At the optB88-vdW level, Co (cobalt) (space group Fm$\bar{3}$m) shows a mean atomic volume of 11 A^3/atom. Experimentally, it has a volume of 11.13 Å³/atom (291 K, diffraction).

According to SCAN, cubic BiRb$_{3}$ has a mean atomic volume of 45 A^3/atom.

According to PBEsol, PbSi$_{3}$O$_{8}$ (space group C2) has a mean atomic volume of 15 A^3/atom.

At the PBE level, NbP (niobium phosphide) (space group I4$_{1}$md) (+2% biaxial strain in the (001) plane) shows a mean atomic volume of 16 A^3/atom.

At the RPBE level, TiN (titanium nitride) (space group P6$_{3}$/mmc) (on the lattice of ZrN) shows a density of states within about 0.2 eV of the Fermi energy of 0.486 states/eV per atom.

At the PET-OMAD-S (machine-learned potential) level, W3MoGe3Si5 (space group P4mm) (+2.4% biaxial strain in the (001) plane) shows an energy difference ΔE with respect to the unstrained lattice of 20.94 meV/atom and an average in-plane normal stress (+ tensile, − compressive) of 9.658 GPa.

At the PBE level, TiWS$_{3}$Se (space group P3m1) (remark: doubtful: it includes the strain energy of another functional's geometry) shows a ΔH$_{f}$ of -0.9 eV per atom.

According to MACE-MPA-0 (machine-learned potential), chalcopyrite beryllium silicon nitride (space group I$\bar{4}$2d) (-1.6% uniaxial strain along [001]) has a mean atomic volume of 8 A^3/atom. As measured, unstrained BeSiN2 (Pna21) has a volume of 8.36 Å³/atom (diffraction).

At the HSE06@PBE level, ordered Ga$_{0.875}$Al$_{0.125}$P$_{0.375}$As$_{0.625}$ (space group Pm) (-1% biaxial strain in the (001) plane) shows a calculated minimum direct energy gap of 1.883 eV.

According to HSE06, InN (indium nitride) (space group F$\bar{4}$3m) has a calculated bandgap energy of 0.5 eV. In the lab, it shows a band gap of 0.61 eV (zincblende, direct).

At the PBE level, rhombohedral BiFeO3 (space group R3c) (at 1.5 GPa) shows a maximum atom-resolved spin moment of 3.691 Bohr magnetons. Measurements on BiFeO3 (R3c) at ambient pressure find an ordered moment of 3.8 μB (for Fe, approximate).

According to PBE, LuNbO$_{4}$ (lutetium niobate) (space group P$\bar{4}$m2) has a mean atomic volume of 11 A^3/atom.

At the PBEsol level, Nb$_{2}$TaTiN$_{4}$ (space group P4/mmm) shows a ΔH$_{f}$ of -1.4 eV per atom.

According to MACE-MPA-0 (machine-learned potential), Sb3Al3P5As (space group Pmm2) has a softest optical mode frequency at q = 0 (negative if unstable) of 26.03 cm-1.

According to PBEsol, VTi (space group Pmmn) has a mean atomic volume of 15 A^3/atom.

At the PBEsol level, Sn$_{2}$P (space group I4$_{1}$/amd) shows a density ρ of 6.502 g/cm3, an avg. NN distance r$_{NN}$ of 2.755 Å, a cell length a of 5.490 Å, a c lattice constant of 9.097 Å and a mean distance d$_{avg}$ of the 6 nearest atoms from the P site of 2.776 Å.

According to PBE+U, NiF2 (space group P42/mnm) (on the lattice of VF2) has a maximum atom-resolved spin moment of 1.845 Bohr magnetons. When unstrained NiF2 (rutile, P42/mnm) is measured, the ordered moment is 1.99 μB (powder, for Ni, neutron diffraction).

At the PBE level, AgSbSSe (space group R3m) (remark: doubtful: it includes the strain energy of another functional's geometry) shows a ΔH$_{f}$ of -0.1 eV per atom.

At the rSCAN level, PtLi$_{3}$ (space group Fm$\bar{3}$m) shows a calculated bandgap energy of 0.0 eV.

According to LDA, Co$_{3}$Li$_{2}$F$_{8}$ (space group R$\bar{3}$m) (remark: doubtful: it includes the strain energy of another functional's geometry) has a ΔH$_{f}$ of -2.1 eV per atom.

According to PBE, a sheet of TiSSe (on the lattice of ZrSSe) (remark: doubtful) has an electron affinity of 5.3 eV.

According to PET-OMat-S+D3(BJ) (machine-learned potential), C40 chromium disilicide (+2.4% uniaxial strain along [0001]) has a softest optical mode frequency at q = 0 (negative if unstable) of 213.4 cm-1.

At the PBEsol level, Ge$_{5}$Si (space group P2/m) shows a mean atomic volume of 22 A^3/atom.

According to rVV10, YGe$_{2}$SbTe$_{5}$ (space group P3m1) has an effective mass of electrons of 0.24 m₀.

At the LDA level, Mn$_{2}$Ca$_{3}$O$_{7}$ (space group Cmcm) (remark: doubtful: the gap is so narrow that the bands may be inverted) shows a hole effective mass (harmonic mean over directions) of 2.111 m₀.

According to MEAM (force field), Ni$_{6}$FeMn (space group P4/mmm) (-2% biaxial strain in the (001) plane) has an energy difference ΔE with respect to the unstrained lattice of 7.414 meV/atom and an average in-plane normal stress (+ tensile, − compressive) of -5.454 GPa.

At the PBE level, L10 NiCu (space group P4/mmm) (-2.4% biaxial strain in the (001) plane) (remark: doubtful) shows a density of states within about 0.2 eV of the Fermi energy of 1.108 states/eV per atom and an average in-plane normal stress (+ tensile, − compressive) of -5.376 GPa.

According to PET-OMat-S (machine-learned potential), MoZrN$_{2}$ (space group R$\bar{3}$m) has a mean atomic volume of 11 A^3/atom.

According to LDA, ZrO$_{2}$ (zirconia) (space group Pbcn) (remark: doubtful: it includes the strain energy of another functional's geometry) has a ΔH$_{f}$ of -3.8 eV per atom. Experimentally, ZrO2 (monoclinic, P21/c) has a formation enthalpy of -261.5 kcal/mol (298 K).

At the PET-MAD-S 1.6 (machine-learned potential) level, AlWN$_{2}$ (space group P3m1) shows a ΔH$_{f}$ of -0.6 eV per atom.

At the PET-OMat-S (machine-learned potential) level, RuCoAl2 (space group Fm-3m) (-1.6% uniaxial strain along [111]) (remark: without LO-TO splitting) shows a maximum zone-center phonon frequency (no LO-TO splitting) of 357 cm-1.

According to rigid-ion Morse (force field), BaSrZr2O6 (space group Pmm2) (+2.4% uniaxial strain along [001], other dimensions held) (remark: doubtful) has an energy difference ΔE with respect to the unstrained lattice of 9.132 meV/atom and a tension-positive uniaxial stress of 7.940 GPa.